| formula | symmetry | case | functional | remark | result | experiment |
|---|---|---|---|---|---|---|
| Rb4KI5 | Immm, no. 71 | neutral interstitial H (H_i), simulation box of 30 atoms | HSE06 | doubtful: two programs disagree under PBEsol | largest spin moment on one atom 0.616 μB | - |
| Nb2VS6 | P-31m, no. 162 | - | HISS | - | largest spin moment on one atom 2.199 μB | - |
| monoclinic AlNbO4 | C2/m | Ir substituting for Nb, 25% Ir | HISS | doubtful: differences from other cells or methods may come from unequal k-meshes, smearings or other settings | largest spin moment on one atom 0.891 μB | - |
| (001)-oriented CrBr2 surface | P4_2/mnm, no. 136 | thickness t = 3.7 Å | r2SCAN+SOC | - | largest spin moment on one atom 3.826 μB; largest orbital moment on one atom, in size 0.003 μB | - |
| Mg5ZnO6 | R32, no. 155 | neutral missing Mg atom (V_Mg) (site 1 of 2), simulation box of 48 atoms | r²SCAN | - | largest spin moment on one atom 0.329 μB | - |
| Sr3Cr2O8 | R-3m, no. 166 | neutral interstitial N (N_i), simulation box of 26 atoms | PBEsol | doubtful: differences from other cells or methods may come from unequal k-meshes, smearings or other settings | largest spin moment on one atom 0.387 μB | - |
| V2Pt2S3Se5 | Cm | - | LDA | doubtful: the moment doesn't fit the electron count, so bands are partly filled on this k-mesh | largest spin moment on one atom 0.927 μB | - |
| B-Ta2O5 | - | substitutional Ir impurity at the Ta site (Ir_Ta), 25% Ir-doped | r²SCAN | doubtful | largest spin moment on one atom 0.880 μB | - |
| (100)-oriented YVO3 surface | Pnma, no. 62 | thickness t = 5.6 Å | r²SCAN | - | largest spin moment on one atom 1.506 μB | - |
| MgVO3 | Cmcm, no. 63 | - | LAK | - | largest spin moment on one atom 1.028 μB | - |
| (110)-oriented SrFe2ZrO6 surface | Pmn2_1, no. 31 | thickness t = 8.8 Å | HSE06 | not the ground state | largest spin moment on one atom 4.053 μB | - |
| LiErS2 | R-3m, no. 166 | - | MS-PBEl | - | largest spin moment on one atom 2.855 μB | - |
| (111)-oriented Rb2RuI6 surface | Fm-3m, no. 225 | thickness t = 12.7 Å | PBEsol | - | largest spin moment on one atom 1.294 μB | - |
| Ni2GeO4 | Fd-3m, no. 227 | - | r2SCAN+rVV10 | - | largest spin moment on one atom 1.675 μB | ordered moment 2.2 μB (spinel, for Ni, neutron diffraction) |
| Cs2NpBr6 | Fm-3m, no. 225 | - | PBEsol+SOC | not the ground state; doubtful: the moment doesn't fit the electron count, so bands are partly filled on this k-mesh | largest spin moment on one atom 2.785 μB; largest orbital moment on one atom, in size 3.263 μB | - |
| KCrSeTe | R3m, no. 160 | - | Hartree-Fock | - | largest spin moment on one atom 3.439 μB | - |
| K2FeGeTe4 | I-42m, no. 121 | - | PBEsol | - | largest spin moment on one atom 3.241 μB | - |
| 6H-perovskite Ba3LaRu2O9 | - | - | r2SCAN+D3(BJ) | - | largest spin moment on one atom 1.538 μB | ordered moment 1.4 μB (6-layer polytype, for Ru, 1.6 K, neutron powder diffraction) |
| VPt2Se4Te2 | C2/m, no. 12 | substitutional Bi impurity at the Te site (Bi_Te), 1 of 6 replaced | rVV10 | - | largest spin moment on one atom 1.501 μB | - |
| CsTiTeSe | Cc, no. 9 | - | SCAN+rVV10 | - | largest spin moment on one atom 0.907 μB | - |
| TlNi3O6 | C2/m | (010) surface, 16.9 Å film | r²SCAN | - | largest spin moment on one atom 0.817 μB | - |
| Mg3CoF8 | C2/m, no. 12 | - | r²SCAN | - | largest spin moment on one atom 2.769 μB | - |
| Li2MnBr5 | Cm, no. 8 | - | PBEsol | - | largest spin moment on one atom 3.605 μB | - |
| NiMoF6 | R-3, no. 148 | neutral Mo-on-Ni antisite (Mo_Ni), simulation box of 32 atoms | r²SCAN | doubtful: the result may have an error that comes from the set-up or the analysis | largest spin moment on one atom 1.918 μB | - |
| La3LuO6 | Pm, no. 6 | neutral missing La atom (V_La) (site 2 of 3), simulation box of 30 atoms | PBEsol | - | largest spin moment on one atom 0.550 μB | - |
| 3R-LaCuO2 | - | substitutional W impurity at the Cu site (W_Cu), 1 of 8 replaced | PBEsol | doubtful: differences from other cells or methods may come from unequal k-meshes, smearings or other settings | largest spin moment on one atom 0.409 μB | - |
| Ba3SrNb2O9 | P-3m1, no. 164 | substitutional Cs impurity at the Ba site (Cs_Ba) (12-fold site), 1 of 9 replaced | PBEsol | doubtful: this method may have relaxed the cell to another structure than the given one | largest spin moment on one atom 0.057 μB | - |
| Sr2OTe | P4/nmm, no. 129 | substitutional Bi impurity at the Te site (Bi_Te), 1 of 8 replaced | HISS | doubtful: differences from other cells or methods may come from unequal k-meshes, smearings or other settings | largest spin moment on one atom 0.546 μB | - |
| NpBr3 | P6_3/m, no. 176 | - | PBEsol | - | largest spin moment on one atom 3.779 μB | - |
| Y3RuO6 | R-3, no. 148 | - | r²SCAN | - | largest spin moment on one atom 1.621 μB | - |
| (110)-oriented VO2 surface | Cmcm, no. 63 | thickness t = 9.3 Å | r²SCAN | - | largest spin moment on one atom 1.173 μB | - |
| (0001)-oriented NpCl3 surface | P6_3/m, no. 176 | thickness t = 4.2 Å | LDA+U+SOC | - | largest spin moment on one atom 3.617 μB; largest orbital moment on one atom, in size 5.442 μB | - |